DFT results

| Compound | Symmetry | Case | Functional | Remark | Result | experimental value |
|---|---|---|---|---|---|---|
| Ba(SCN)2 | C2/c | - | evGW0 | - | theoretical VBM–CBM gap 6.90 eV | - |
| In7SbSi8O28 | C2 | wavelength: 345, thickness: 1000, diameter: 30, bias: 2, gap: own, bands: semilocal | AMSET (on r²SCAN's bands) | - | photodiode electron mobility μn 21.8 cm2/V·s; photodiode hole mobility μh 0.4 cm2/V·s | - |
| Co7Al3 | C2/m | - | r2SCAN meta-GGA | - | formation energy from the elements -0.29 eV/atom | - |
| MoSeS (molybdenum sulfide selenide) | P-3m1 | (0001) slab | r²SCAN+rVV10 | edges about 0.8 eV deeper on a face of like energy | electron affinity (semilocal DFT) 3.93 eV; depth of the valence band maximum below the vacuum level in semilocal DFT 4.53 eV | - |
| Sr2PdAl2 (100) | Immm | - | the study of adsorption in HSE06+D4 (starting from r²SCAN's structures) | - | adsorption energy ΔE_O calculated with HSE06+D4 -2.53 eV | - |
| Rb6HgS4 | P6_3mc | phosphorus-for-sulfur substitution | r²SCAN+rVV10, against HSE06's band edges | - | depth of the deepest CTL from the closest band edge 1.02 eV; position of the defect's donor level below E_CBM 1.53 eV; dopant acceptor ionization energy EA − EV 1.65 eV | - |
| In12PaSb3O28 | C2/m | - | HSE06 hybrid DFT | - | formation energy from the elements -1.65 eV/atom | - |
| SnB2O3F2 (10-12) | P31m | - | r2SCAN meta-GGA | - | surface energy σ 0.49 J m-2 | - |
| PrMg2Ni9 (11-23) | R-3m | - | r2SCAN meta-GGA | - | surface energy σ 1.90 J m-2 | - |
| InNbO3 (001) | P1 | - | r2SCAN meta-GGA | - | surface energy σ 0.56 J m-2 | - |
| Ti5Ni2Zn4 | I4/mmm | - | r2SCAN meta-GGA | - | bulk modulus K 125 GPa | - |
| YTa7O19 | P-6c2 | - | r2SCAN meta-GGA | - | static dielectric constant ε0 38.6 | - |
| CuAs2O6 | C2/m | - | HSE06 hybrid DFT | - | net spin moment 0.00 μ_B/atom | - |
| XeTe2O2F10 | P2_1/c | phosphorus-for-tellurium substitution | the study of a defect in HSE06 (with r²SCAN+rVV10's lattice and size correction) | - | donor ionisation energy EC − ED calculated with HSE06 4.19 eV; defect acceptor ionization energy EA − EV calculated with HSE06 2.10 eV; ionisation energy of the defect's deepest level with respect to the nearer band edge (HSE06) 2.10 eV | - |
| Ag2CdSnSeS3 (111) | Cm | - | r²SCAN+rVV10 | - | surface energy σ 0.53 J m-2 | - |
| KHg(OCN)3 | Pnma | - | r²SCAN+rVV10 | - | theoretical VBM–CBM gap 3.70 eV | - |
| Sr2LuBiO6 | P2_1/c | - | r2SCAN meta-GGA | - | formation energy from the elements -2.67 eV/atom | - |
| HfSi (hafnium monosilicide) | Fm-3m | - | r2SCAN meta-GGA | - | formation energy from the elements -0.60 eV/atom | HfSi (Pnma): formation enthalpy -142 kJ/mol (298 K) |
| B2 IrAl | - | - | RPA on RPBE's orbitals, for r²SCAN+rVV10's lowest face | - | surface energy in the random phase approximation 2.18 J m-2 | - |
| Ba5Pa3Te12 | P-62m | - | r2SCAN meta-GGA | - | ρ 6.02 g/cm3; energy relative to competing phases -18 meV per atom; cohesive energy Ec 4.42 eV/atom; D(EF) 0.34 per eV per atom | - |
| Pr2MgSi2 | P4/mbm | (211) surface | r2SCAN meta-GGA | - | surface energy σ 1.18 J m-2 | - |
| Mg2Ir3Si (11-23) | R-3m | - | r2SCAN meta-GGA | - | work function φ 4.47 eV | - |
| Li2SnSe3 | Cc | - | HSE06+D3 | - | V/N 23.9 Å3/atom | volume 25.08 Å³/atom (173 K, diffraction) |
| BaPtBi | P-6m2 | (11-21) surface | r²SCAN+rVV10 | - | surface energy σ 0.75 J m-2 | - |
| Hf5IrSb2 (100) | I4/mcm | - | r2SCAN meta-GGA | - | surface energy σ 1.32 J m-2 | - |
| Sr2CuAl7 | P4mm | - | r2SCAN meta-GGA | - | bulk modulus K 63 GPa | - |
| pyrochlore yttrium dititanate | - | - | r²SCAN+U | - | V/N 11.7 Å3/atom | volume 11.70 Å³/atom (293 K, diffraction) |
| Nb2VSe4 | C2/m | - | r²SCAN+rVV10 | - | formation energy from the elements -1.07 eV/atom | - |
| ScInS3 | Cmc2_1 | - | r2SCAN meta-GGA | - | electron density-of-states effective mass 2.37 m0; hole density-of-states effective mass 1.45 m0; minimum interband spacing to the next-higher band over near-edge electron states 0.00 eV; electron effective mass in the lightest direction 0.71 m0; electron effective mass in the heaviest direction 7.72 m0; energy of the lowest opposite-spin conduction state above the conduction band minimum 0.00 eV | - |
| Ta2CN | P4/mmm | - | r2SCAN meta-GGA | - | net spin moment 0.00 μ_B/atom | - |
| MgCdGe2As4 | I-4 | - | the study of doping limits (r²SCAN+rVV10, against HSE06's band edges) | - | n-type doping limit below the conduction band minimum -0.112 eV; p-type doping limit above the VBM 0.06 eV | - |
| CsNbN2 | Fd-3m | - | r²SCAN+rVV10 | - | bulk modulus K 106 GPa | - |